We ran HISS on Mn2GeSe4 [Cmmm] (remark: not the ground state) and found that its volume is 22.5 Å³ per atom. As measured, Mn2GeSe4 (Pnma) has a volume of 23.35 Å³/atom (diffraction). When MnGa [Cmcm] (under +2.4% shear between [100] and [010]) is calculated with GGA-PBEsol, the lowest optical phonon at the zone centre (negative if imaginary) is 71.04 cm⁻¹.